monoclinic Al1 O32 P8 Sb7 (No. 8) | G0W0 with spin-orbit coupling | computed band-gap energy: 5.96 eV
orthorhombic Co2 In3 La7 (No. 65) | DFT-r2SCAN | computed band-gap energy: 0.00 eV
rhombohedral Pb2 S1 Se1 (No. 166) | evGW0 | computed band-gap energy: 0.87 eV; vs experimental value: PbS0.5Se0.5 (alloy, Fm-3m): band gap 0.33 eV (300 K)
monoclinic Al2 Te6 Zn3 (No. 5) | DFT-HSE06 | computed band-gap energy: 2.29 eV
LiCr(CO3)2 (R-3) | r2SCANh | computed band-gap energy: 4.35 eV
Sr7Mg16PtP16 (Cm) | r2SCANh | computed band-gap energy: 0.40 eV
GaSiO3 (P43212) | DFT-HSE06 | computed band-gap energy: 4.39 eV
triclinic Cd16 Hg15 O16 Ru1 Se16 (No. 1) | DFT-HSE06 | computed band-gap energy: 0.00 eV